First-principles data

We ran GFN1-xTB (tight binding) on ordered Ga₀.₅Al₀.₅Sb₀.₂₅As₀.₇₅ (#42) and found that its volume is 23.9 Å³ per atom.

We ran r2SCAN meta-GGA on Ta₃VSe₁₀ (#38) and found that its volume is 32.1 Å³ per atom.

When Zr₂NbN₃ (#164) is calculated with DFT (PBE), the volume is 11.7 Å³ per atom.

When Y₄Pd₄AlBi (#83) (-1.5% strain applied along the [100] axis) is calculated with PW91, the volume is 22.2 Å³ per atom.

When Ga4PAs3 (R3m) (-4.5% uniaxial strain along [0001]) is calculated with DFT (PBE), the volume is 22.3 Å³ per atom.

We ran AM05 on Co₃Cu₂ (#12) (under biaxial strain of +0.8% in the (100) plane) and found that its volume is 10.7 Å³ per atom.

When SnGe2Si7 (R3m) is calculated with GFN1-xTB (tight binding), the volume is 23.3 Å³ per atom.

We ran PBE+D3(BJ) on PbCdSeTe (Pmm2) and found that its volume is 37.0 Å³ per atom.

We ran r²SCAN+rVV10 on Ga3AlN4 (R-3m) and found that its volume is 9.0 Å³ per atom.

When monoclinic CsHSO₄ is calculated with DFT (PBE), the volume is 17.6 Å³ per atom. Experiment gives CsHSO4 (P21/c) a volume of 16.35 Å³/atom (diffraction).

We ran DFT (PBEsol) on NiSi2 (Fm-3m) (-1.5% uniaxial strain along [001]) and found that its volume is 13.0 Å³ per atom. As measured, unstrained NiSi2 (Fm-3m) has a volume of 13.17 Å³/atom (diffraction).

We ran DFT (PBEsol) on Pb4SSe2Te (P3m1) and found that its volume is 36.1 Å³ per atom.